monoclinic potassium iron telluride KFeTe2 (space group C2/c, No. 15) (ε_biax = -1.5% in the (010) plane) was studied in PBE, where its net magnetic moment μ equals 0.0 Bohr magnetons per atom.
Within AM05, RuCo (space group Pm) (+1.5% biaxial strain in the (001) plane) is found to have a net magnetic moment μ of 0.4 Bohr magnetons per atom.
Within RPBE, CsCl-type CoSi (space group Pm-3m) is found to have a net magnetic moment μ of 0.3 Bohr magnetons per atom.
trigonal PbVCSn (space group P3m1, No. 156) was studied in PW91, where its net magnetic moment μ equals 0.4 Bohr magnetons per atom.
tetragonal vanadium zinc germanide VZn2Ge (space group P4/mmm, No. 123) was studied in PBE, where its net magnetic moment μ equals 0.2 Bohr magnetons per atom.
Within PBEsol, orthorhombic intermetallic NbMnIrNi (space group Pmm2, No. 25) (uniaxial [100] strain of -1%) is found to have a net magnetic moment μ of 0.0 Bohr magnetons per atom.
cubic CaRuO3 (space group Pm-3m) (on the lattice of SrRuO3) was studied in LDA, where its net magnetic moment μ equals 0.2 Bohr magnetons per atom.
orthorhombic barium copper iron oxide Ba2CuFe2O5 (space group Immm, No. 71) was studied in PBE+U, where its net magnetic moment μ equals 0.0 Bohr magnetons per atom.
Within LDA, tetragonal strontium ruthenium niobium oxide Sr2RuNbO6 (space group I4/m, No. 87) is found to have a net magnetic moment μ of 0.1 Bohr magnetons per atom.
Mo3VS4Se4 (space group P3m1) (+0.5% biaxial strain in the (0001) plane) was studied in PBE+D3(BJ), where its net magnetic moment μ equals 0.1 Bohr magnetons per atom.
monoclinic potassium manganese titanium oxide K3MnTi7O17 (space group Cm, No. 8) was studied in PBE+U, where its net magnetic moment μ equals 0.1 Bohr magnetons per atom.
Within HSE06, hexagonal lithium vanadium fluoride LiVF3 (space group P63/mmc, No. 194) (at the lattice parameters of LiTaF3) is found to have a net magnetic moment μ of 0.6 Bohr magnetons per atom.
Within PBEsol, HgMn3Te4 (space group P-3m1) (spins ferromagnetic) is found to have a net magnetic moment μ of 1.4 Bohr magnetons per atom.
trigonal intermetallic RhPt2Ni (space group P3m1, No. 156) (at the lattice parameters of RhCo2Ni) was studied in LDA (VWN), where its net magnetic moment μ equals 0.0 Bohr magnetons per atom.
α-MnTe (space group P63/mmc, No. 194) (uniaxial [0001] strain of -4.5%) was studied in PBE, where its net magnetic moment μ equals 0.0 Bohr magnetons per atom.
Within RPBE, hexagonal copper indium oxide Cu2In2O5 (space group P63/mmc, No. 194) is found to have a net magnetic moment μ of 0.2 Bohr magnetons per atom.
Within PBE, tetragonal MnGe4Se2Te3 (space group I4mm, No. 107) (uniaxial [001] strain of +1%) (remark: doubtful) is found to have a net magnetic moment μ of 0.5 Bohr magnetons per atom.
Within BLYP, Co5Ag6Ni (space group P3m1) is found to have a net magnetic moment μ of 0.7 Bohr magnetons per atom.
cubic molybdenum iron sulfide Mo4FeS8 (space group F-43m, No. 216) (at the lattice parameters of V4FeS8) was studied in PBEsol, where its net magnetic moment μ equals 0.2 Bohr magnetons per atom.
rhombohedral intermetallic CoTi2Al (space group R3m, No. 160) was studied in PBE, where its net magnetic moment μ equals 0.1 Bohr magnetons per atom.
tetragonal Pb2SbVO6 (space group P4/mmm, No. 123) was studied in PBE, where its net magnetic moment μ equals 0.2 Bohr magnetons per atom.
Within PBEsol, tetragonal potassium sodium iron fluoride KNaFeF4 (space group I4mm, No. 107) (uniaxial [001] strain of -1%) is found to have a net magnetic moment μ of 0.0 Bohr magnetons per atom.
orthorhombic ruthenium niobium oxide RuNbO4 (space group Cmmm, No. 65) was studied in r²SCAN, where its net magnetic moment μ equals 0.2 Bohr magnetons per atom.
Within PBE+U, tetragonal europium palladium phosphide EuPd3P (space group P4/nmm, No. 129) is found to have a net magnetic moment μ of 1.4 Bohr magnetons per atom.
Within PBEsol, hexagonal Ru4GeSi (space group P-6m2, No. 187) is found to have a net magnetic moment μ of 0.3 Bohr magnetons per atom.
cubic manganese iron gallium oxide MnFeGa4O8 (space group F-43m, No. 216) (uniaxial [110] strain of -3.6%) was studied in PBEsol (remark: not the ground state), where its net magnetic moment μ equals 0.6 Bohr magnetons per atom.
Within PBE, Fe2Co2PtNi (space group Amm2) (+2% biaxial strain in the (001) plane, other dimensions held) is found to have a net magnetic moment μ of 1.7 Bohr magnetons per atom.
Within PBE, orthorhombic intermetallic Mn2Fe3Pt4Ni3 (space group Amm2, No. 38) (uniaxial [001] strain of +1.5%) is found to have a net magnetic moment μ of 1.6 Bohr magnetons per atom.
Within PBEsol, hexagonal lanthanum chromium germanide LaCrGe3 (space group P63/mmc, No. 194) (ε_biax = -1.5% in the (10-10) plane) is found to have a net magnetic moment μ of 0.2 Bohr magnetons per atom. Experimentally, unstrained LaCrGe3 (hexagonal, P63/mmc) has a saturation moment per atom of 0.25 μB.
Bi2RuFeO6 (space group Pmm2) was studied in rev-vdW-DF2 (remark: doubtful), where its net magnetic moment μ equals 0.3 Bohr magnetons per atom.
cubic nickel hafnium fluoride NiHfF6 (space group Fm-3m, No. 225) was studied in B3LYP, where its net magnetic moment μ equals 0.2 Bohr magnetons per atom.
Within PBEsol, trigonal MoReS2Se2 (space group P3m1, No. 156) is found to have a net magnetic moment μ of 0.0 Bohr magnetons per atom.